Simulation summary

Rb3Mo2I9 (R3m) | r2SCAN+rVV10 | cell volume per atom: 39.3 Å^3/atom
K2Cu8S7 (I-4m2) | r²SCAN | cell volume per atom: 17.8 Å^3/atom
BaMn2Si2 (I4/mmm) | r2SCAN+rVV10 | cell volume per atom: 20.4 Å^3/atom
PdTiF6 (R-3) | HSE | cell volume per atom: 15.3 Å^3/atom
La4N2S3 (Pnnm) | HSE | cell volume per atom: 23.9 Å^3/atom
LiMnO2 (C2/c) | r²SCAN | cell volume per atom: 9.1 Å^3/atom [expt.: LiMnO2 (Pmmn): volume = 9.23 Å³/atom (diffraction)]
Sm4N2S3 (C2/m) | GGA-PBE | cell volume per atom: 23.0 Å^3/atom [expt.: volume = 22.37 Å³/atom (diffraction)]
Ba2Ge (Pnma) | HSE | cell volume per atom: 39.3 Å^3/atom [expt.: volume = 38.42 Å³/atom (diffraction)]
Ni2TaSn (Fm-3m) | r²SCAN | cell volume per atom: 14.4 Å^3/atom
Ti5S8 (P-3m1) | r²SCAN | cell volume per atom: 18.3 Å^3/atom
Pr2MgPtO6 (P21/c) | r²SCAN | cell volume per atom: 12.3 Å^3/atom
inverse Heusler Mn2CoSb | r²SCAN | cell volume per atom: 14.4 Å^3/atom
HBr phase III (Cmc21) | optB86b-vdW | cell volume per atom: 21.8 Å^3/atom [expt.: volume = 23.36 Å³/atom (diffraction)]
Mn3O5(OH) (Cm) | r2SCAN+U+rVV10 | cell volume per atom: 9.2 Å^3/atom
Ac2NiO4 (I4/mmm) | r2SCAN+U+rVV10 | cell volume per atom: 14.4 Å^3/atom
AsSeBr (P3m1) | r2SCAN+rVV10 | cell volume per atom: 25.7 Å^3/atom